DFT results

r²SCAN+rVV10 predicts that InBi in P4$_2$/mnm has a volume of 40.0 Å³ per atom. As measured, InBi (P4/nmm) has a volume of 29.88 Å³/atom (diffraction). PET-OMAD-S (machine-learned potential) gives Zr4NiPt3Ge4 in Pm (+1.5% uniaxial strain along [010]) an energy relative to the unstrained cell of 1.832 meV/atom and a uniaxial stress, positive in tension of 2.289 GPa. GGA-PBEsol predicts that Fe$_6$Ga$_2$Al in C2/m has a density of states within about 0.2 eV of the Fermi level of 0.647 states/eV per atom, a spin polarisation near the Fermi level of -34.34 % and a largest spin moment on one atom of 2.302 μB. MACE-MPA-0 (machine-learned potential) predicts that tetragonal TlSe (remark: without LO-TO splitting) has a highest zone-center phonon frequency of 184 cm⁻¹. r²SCAN+D3(BJ) gives La4TiPS2 in P2/m (remark: doubtful: it includes the strain energy of another functional's geometry) a formation energy of -1.38 eV per atom. r²SCAN predicts that Mn5CoSi6 in Immm (remark: not the ground state) has a density of states within about 0.4 eV of the Fermi level of 0.403 states/eV per atom, a spin polarisation near the Fermi level of -34.66 % and a largest spin moment on one atom of 2.163 μB. PET-OMat-S (machine-learned potential) gives V$_3$C in Pnma a lowest optical phonon at the zone centre (negative if imaginary) of 109.6 cm⁻¹. r²SCAN predicts that Nb3WSi2C6 in P3m1 has a density of states within about 0.4 eV of the Fermi level of 0.402 states/eV per atom. GGA-PBEsol gives CoNi5 in C2/m (+1% biaxial strain in the (001) plane) a density of states within about 0.2 eV of the Fermi level of 1.331 states/eV per atom, a spin polarisation near the Fermi level of -75.85 %, a largest spin moment on one atom of 1.726 μB, an energy relative to the unstrained cell of 2.860 meV/atom and a mean in-plane stress, positive in tension of 4.580 GPa. r²SCAN predicts that HfZrIr$_2$Co$_2$Tl$_2$ in P-4m2 (remark: without LO-TO splitting) has a highest zone-center phonon frequency of 198 cm⁻¹. HSE06+D3 predicts that N in P63/mmc (+1% biaxial strain in the (0001) plane) (remark: doubtful: two programs disagree under rev-vdW-DF2) has a volume of 21.9 Å³ per atom. LDA+SOC predicts that MnCo$_2$Ni$_9$ in P4/mmm has a density of states within about 0.4 eV of the Fermi level of 1.386 states/eV per atom, a largest spin moment on one atom of 3.018 μB and a largest orbital moment on one atom, in size of 0.094 μB.